Simulation summary

TiIrGe (space group P63/mmc) was studied in hybrid DFT (HSE06) (remark: doubtful), where its density of states within about 0.2 eV of the Fermi level equals 0.400 states/eV per atom.
monoclinic Ag₂SiSe₃ (space group P2₁/c, No. 14) (-3.6% uniaxial strain along [010]) was studied in hybrid DFT (HSE06), where its lowest optical phonon at the zone centre (negative if imaginary) equals 17.04 cm⁻¹.
LaIrAl (space group P-62m) was studied in vdW-DF-cx, where its density of states within about 0.2 eV of the Fermi level equals 0.767 states/eV per atom.
trigonal TaGeAs (space group P3₂12, No. 153) was studied in rev-vdW-DF2, where its formation energy equals -0.12 eV per atom.
Within DFT (PBEsol), Be2Zn3S4Te (space group R3m) is found to have an elastic Debye temperature of 383.6 K.
Within hybrid DFT (HSE06), MgZr2Au (space group P4mm) (on the lattice of MgZr2Rh) is found to have a density of states within about 0.2 eV of the Fermi level of 0.326 states/eV per atom and a mean Fermi velocity of 5.278 10⁵ m/s.
In experiments on unstrained YN (Fm-3m), the smallest direct gap is 1.45 eV (powder, optical absorption edge). rock salt yttrium(III) nitride (+0.5% biaxial strain in the (001) plane) was studied in DFT (PBEsol) (remark: doubtful: the gap is so narrow that the bands may be crossed or inverted), where its calculated smallest direct gap equals 0.449 eV.
Within hybrid DFT (HSE06), double perovskite strontium aluminum tantalate (space group Fm3̄m, No. 225) (+2.4% uniaxial strain along [001]) is found to have a lowest optical phonon at the zone centre (negative if imaginary) of -39.92 cm⁻¹.
Within HSE12s+SOC, orthorhombic SrAgZnAl₂ (space group Imm2, No. 44) is found to have a calculated band gap of 0.00 eV.
tetragonal Ta₅Fe (space group P4/mmm, No. 123) (-1.2% biaxial strain in the (100) plane) was studied in HSEsol, where its density of states within about 0.2 eV of the Fermi level equals 0.740 states/eV per atom, its spin polarisation near the Fermi level equals 11.59 %, its largest spin moment on one atom equals 2.324 μB, its energy relative to the unstrained cell equals 4.225 meV/atom and its mean in-plane stress, positive in tension equals -3.665 GPa.
hexagonal Y₂ZnGe₃ (space group P6̄m2, No. 187) was studied in DFT-LDA, where its calculated band gap equals 0.00 eV.
trigonal SrBaPCl (space group P3m1, No. 156) was studied in DFT (r2SCAN) (remark: doubtful: two programs disagree under PBEsol), where its hole mass (harmonic mean over directions) equals 2.298 m_e.
Within TM, monoclinic RbVI₆ (space group C2/m, No. 12) is found to have a density of states within about 0.2 eV of the Fermi level of 0.664 states/eV per atom, a spin polarisation near the Fermi level of 42.30 % and a largest spin moment on one atom of 1.208 μB.
As measured, TiSi2 (Fddd) has a resistivity of 18 μΩ cm (bulk material, depends strongly on preparation). C54 titanium disilicide (space group Fddd, No. 70) was studied in DFT (PBEsol), where its resistivity at 300 K equals 10.8 μΩ cm.
Within rSCAN, HfFe5S6 (space group P-31m) (remark: not the ground state; doubtful: it includes the strain energy of another functional's geometry) is found to have a formation energy of -0.48 eV per atom.
Within DFT (PBEsol), cubic TiTaNbIr (space group F4̄3m, No. 216) is found to have a bulk modulus of 228 GPa.
LiGaSeS (space group I212121) (-0.75% biaxial strain in the (001) plane) was studied in DFT (PBEsol), where its lowest optical phonon at the zone centre (negative if imaginary) equals 82.25 cm⁻¹, its mean electronic relative permittivity equals 5.571 and its long-wavelength refractive index (mean over directions) equals 2.360.
Within PET-OMat-S (machine-learned potential), trigonal In₂Ga₄As₃Sb₃ (space group P3m1, No. 156) is found to have an elastic constant C44 of 24.10 GPa, a Poisson's ratio (Hill average) of 0.256, a Vickers hardness (empirical estimate) of 4.162 GPa, a longitudinal speed of sound in a polycrystal of 3.990 km/s, a transverse speed of sound in a polycrystal of 2.287 km/s and an elastic Debye temperature of 246.6 K.
tetragonal Zr₄PdAu (space group P4/mmm, No. 123) was studied in hybrid DFT (HSE06), where its formation energy equals -0.51 eV per atom.
Within rVV10, hexagonal SnWS₄ (space group P6̄m2, No. 187) is found to have a volume of 20.8 Å³ per atom.
orthorhombic In₄NAs₃ (space group Amm2, No. 38) was studied in r²SCAN+D3(BJ), where its density of states within about 0.2 eV of the Fermi level equals 0.127 states/eV per atom.
monoclinic La₂Fe₂Al₂C (space group C2/m, No. 12) (-0.8% biaxial strain in the (001) plane) was studied in DFT (r2SCAN), where its lowest optical phonon at the zone centre (negative if imaginary) equals 105.0 cm⁻¹.
Within vdW-DF2, tetragonal MgAg₂SnS₄ (space group I4̄2m, No. 121) (remark: doubtful: the gap is so narrow that the bands may be inverted) is found to have a mean electron effective mass of 0.09 electron masses.
Within hybrid DFT (HSE06), K2NaLiZn2Se4 (space group C222) (on the lattice of K2NaLiZn2Te4) is found to have a calculated band gap of 2.00 eV.
tetragonal NbMo₄Pt₂Ru (space group P4̄m2, No. 115) was studied in r²SCAN+SOC, where its formation energy equals -0.21 eV per atom.
Within DFT (r2SCAN), rhombohedral Mg₂SbN (space group R3̄m, No. 166) is found to have a lowest optical phonon at the zone centre (negative if imaginary) of 52.53 cm⁻¹.
rhombohedral NiPd (space group R3̄m, No. 166) was studied in PET-OMat-S (machine-learned potential), where its volume equals 13.2 Å³ per atom.
Within MACE-MPA-0 (machine-learned potential), monoclinic B₄NPAs₂ (space group Pm, No. 6) is found to have a volume of 11.5 Å³ per atom.
Within DFT-LDA, half-Heusler ScNiBi (space group F-43m) is found to have a volume of 18.8 Å³ per atom.
Within DFT (r2SCAN), tetragonal NbRh₂Al₃ (space group P4/mmm, No. 123) (+2% biaxial strain in the (001) plane) is found to have a strain normal to the (001) plane of -2.045 %.
orthorhombic CdSiAsP (space group I2₁2₁2₁, No. 24) was studied in DD-r²SCANH, where its calculated band gap equals 1.94 eV.
NaLiBe2Bi2 (space group P-3m1) was studied in DFT (PBEsol), where its density equals 6.207 g/cm³, its mean distance to the nearest neighbour equals 2.714 Å, its lattice constant a equals 4.241 Å, its lattice constant c equals 8.002 Å and its mean distance from the Bi site to its 3 nearest neighbours equals 2.592 Å.